{"formula": "orthorhombic C₄PbSi₃", "sg": "Amm2, no. 38", "case": "Amm2 order", "xc": "PBEsol", "unit-cell parameter a [Å]": 3.233, "lattice parameter b [Å]": 6.505, "lattice parameter c [Å]": 9.185, "calculated density [g/cc]": 5.837, "average nearest-neighbor distance ⟨dNN⟩ [Å]": 1.927}
{"formula": "Ni3Pd", "sg": "Fm-3m", "case": "at 4 GPa", "xc": "r2SCAN", "calculated band gap Eg [eV]": 0.00}
{"formula": "rock-salt LiCl", "sg": "Fm-3m", "experiment": "volume 17.00 Å³/atom (diffraction)", "xc": "r²SCAN+SOC", "mean atomic volume [A^3/atom]": 16.7}
{"formula": "tetragonal GeS₄Sn", "sg": "I4̄, no. 82", "xc": "MACE-MPA-0 (machine-learned potential)", "lowest q = 0 optical phonon frequency ν_opt (minus sign if imaginary) [cm^-1]": 77.08}
{"formula": "tetragonal O₄VW", "sg": "I4̄m2, no. 119", "case": "started as I-4m2", "xc": "PBE", "DOS within ~0.2 eV of EF [states/eV per atom]": 0.514, "spin polarization near the Fermi level [%]": 77.40, "largest on-site spin moment [μ_B]": 2.020}
{"formula": "monoclinic CHf₂N", "sg": "C2/m, no. 12", "case": "P-3m1 order", "xc": "PBE", "unit-cell parameter a [Å]": 16.63, "lattice parameter b [Å]": 3.201, "lattice parameter c [Å]": 5.517, "calculated density [g/cc]": 12.99, "average nearest-neighbor distance ⟨dNN⟩ [Å]": 2.297}
{"formula": "Ta2GaAl", "sg": "Pmmm", "case": "-2.25% biaxial strain in the (001) plane", "xc": "PBEsol", "unit-cell parameter a [Å]": 2.746, "lattice parameter b [Å]": 4.040, "lattice parameter c [Å]": 5.680, "calculated density [g/cc]": 12.09, "average nearest-neighbor distance ⟨dNN⟩ [Å]": 2.746, "minimum first-shell coordination distance d_min of Al [Å]": 2.746}
{"formula": "Al₅Ga₃Se₄Te₄", "case": "2D sheet, +0.8% biaxial strain in its plane", "xc": "HSE06@PBE", "calculated smallest valence-to-conduction band gap at the same k-point [eV]": 1.997}
{"formula": "monoclinic FeNbO₂S₂", "sg": "Pm, no. 6", "case": "at 8 GPa", "xc": "PBEsol", "DOS within ~0.2 eV of EF [states/eV per atom]": 0.364, "spin polarization near the Fermi level [%]": -95.82, "largest on-site spin moment [μ_B]": 0.914}
{"formula": "InGa5Al2N8", "sg": "Cm", "xc": "HSE06@PBE", "calculated band gap Eg [eV]": 2.82}
{"formula": "Sr3ZrHfTiO9", "sg": "Amm2", "case": "-0.75% biaxial strain in the (100) plane", "xc": "PET-OMAD-S (machine-learned potential)", "E_strain [meV/atom]": 1.654, "avg. in-plane stress (+ = tension) [GPa]": -2.680}
{"formula": "HP3-silicon disulfide", "case": "+0.8% biaxial strain in the (001) plane", "xc": "PBE", "out-of-plane strain ε⊥ for the (001) orientation [%]": -0.770}
{"formula": "BaPbZr2O6", "sg": "Pmm2", "case": "-1.5% biaxial strain in the (001) plane", "xc": "LDA", "calculated smallest valence-to-conduction band gap at the same k-point [eV]": 3.711}
{"formula": "monoclinic hafnium dioxide", "sg": "C2/m, no. 12", "case": "+1.6% biaxial strain in the (100) plane", "xc": "vdW-DF2", "direction-averaged hole mass mh (harmonic mean) [m0]": 3.972, "E_strain [meV/atom]": 5.850, "avg. in-plane stress (+ = tension) [GPa]": 3.776}
{"formula": "Mn2NiTeO6", "sg": "P21/c", "xc": "r2SCAN", "net magnetization [μB/atom]": 0.00}
{"formula": "C15 Zn₂Zr", "case": "-2% uniaxial strain along [001]", "xc": "PBEsol", "remark": "doubtful", "σ (uniaxial, tension positive) [GPa]": -3.347}
{"formula": "tetragonal HfO₆Sr₂Ti", "sg": "I4/m, no. 87", "xc": "PBE", "mean atomic volume [A^3/atom]": 13.1}
{"formula": "orthorhombic Fe₅Mn₃", "sg": "Cmm2, no. 35", "case": "at 3 GPa", "xc": "PBEsol", "distance from iron to the furthest atom in its first coordination sphere [Å]": 2.422, "change in cell volume [%]": -1.262}
{"formula": "BiGa₂SbTe₆", "case": "2D sheet, +1.5% biaxial strain in its plane", "xc": "GLLB-SC", "direction-averaged hole mass mh (harmonic mean) [m0]": 0.596}
{"formula": "rhombohedral AlBiO₃", "sg": "R3m, no. 160", "case": "+0.75% uniaxial strain along [11-20]", "xc": "AM05", "calculated band gap Eg [eV]": 2.33}
{"formula": "perovskite rubidium cobalt fluoride", "xc": "PBEsol", "E_f [eV per atom]": -2.13}
{"formula": "monoclinic Ge₄Ni₃Pd", "sg": "Pm, no. 6", "xc": "PBEsol", "minimum first-shell coordination distance d_min of Pd [Å]": 2.421, "distance from palladium to the furthest atom in its first coordination sphere [Å]": 2.831}
{"formula": "tetragonal BaHf₂O₆Sr", "sg": "P4/mmm, no. 123", "case": "at 12 GPa", "xc": "GW (G0W0 from PBE)", "calculated smallest valence-to-conduction band gap at the same k-point [eV]": 5.492}
{"formula": "trigonal Mg₃Se₂Te", "sg": "P3̄m1, no. 164", "xc": "PBEsol", "E_f [eV per atom]": -1.09}
{"formula": "B1 indium(III) nitride", "experiment": "InN (P63mc): band gap 0.67 eV (direct)", "xc": "LAK", "remark": "doubtful: the cell isn't fully relaxed", "calculated band gap Eg [eV]": 0.61}
{"formula": "rhombohedral AlGa₂InO₆", "sg": "R3, no. 146", "case": "+2% uniaxial strain along [1-100]", "xc": "PBE", "average electron effective mass [m0]": 0.23}
{"formula": "cubic CCuGa", "sg": "F4̄3m, no. 216", "xc": "PBEsol", "calculated band gap Eg [eV]": 0.00}
{"formula": "L10 NiPd", "sg": "P4/mmm, no. 123", "case": "+3.6% shear strain between [100] and [001]", "xc": "PET-OMat-S (machine-learned potential)", "E_strain [meV/atom]": 5.495, "σ_shear [GPa]": 3.710}
{"formula": "orthorhombic HgSeSnTe", "sg": "Ima2, no. 46", "case": "at 6 GPa", "xc": "TPSS", "mean atomic volume [A^3/atom]": 24.3}
{"formula": "Si3Sb4", "sg": "P31c", "xc": "HSEsol", "calculated band gap Eg [eV]": 0.00}
{"formula": "tetragonal AlBr₆Cs₂Cu", "sg": "P4/mmm, no. 123", "xc": "PET-OMAD-S (machine-learned potential)", "lowest q = 0 optical phonon frequency ν_opt (minus sign if imaginary) [cm^-1]": -101.8}
{"formula": "orthorhombic Al₂As₂InSb", "sg": "Imm2, no. 44", "xc": "SCAN", "remark": "doubtful: it includes the strain energy of another functional's geometry", "E_f [eV per atom]": -0.39}